Simulation summary

* yttrium oxide fluoride (YOF) (No. 216), in the unit cell of LaOF: B1WC computed direct band gap 6.430 eV; vs measured: unstrained YOF (R-3m): band gap 7.2 eV (powder)
* InGa2As3 (No. 20): SOGGA11-X computed direct band gap 2.347 eV
* MgZn2S3 (No. 156), under 1 GPa: HSE06 computed direct band gap 3.626 eV
* Sr2CaO3 (No. 164), (0001)-plane biaxial strain: -1%: QSGW computed direct band gap 6.886 eV
* ZnBr3 (C2): HSE06 computed direct band gap 3.698 eV, mh* (harmonic average over directions) 2.726 m_0, isotropic shear modulus μ (Hill approximation) 3.28 GPa, isotropic Young's modulus in the Voigt–Reuss–Hill (VRH) scheme 7.77 GPa, polycrystalline Poisson's ratio ν (Hill average) 0.184, longitudinal sound velocity vl (polycrystalline) 1.569 km/s
* Sr4ZnS5 (No. 139): r2SCAN computed direct band gap 2.178 eV
* Rb2NaP (No. 194), (0001)-plane biaxial strain: +0.75%: r2SCAN computed direct band gap 0.643 eV
* In2GaP3 (No. 119), (001)-plane biaxial strain: -2.25%: PBEsol computed direct band gap 0.820 eV
* RbHS (R3m), on the lattice of CsHS: HSE06 computed direct band gap 3.883 eV
* delafossite ScCuO2 (No. 166): HISS computed direct band gap 4.362 eV; vs measured: optical gap 3.88 eV (3-layer polytype, powder, UV-vis absorption spectra)
* Rb3TeF (No. 221), +3% equibiaxial strain in (001), other strain components zero: HSE06 computed direct band gap 2.684 eV, energy difference ΔE with respect to the unstrained lattice 8.192 meV/atom, mean biaxial stress (tension positive) 1.178 GPa
* ZrSSe (No. 156), (0001)-plane biaxial strain: +1%: HSE12s computed direct band gap 2.094 eV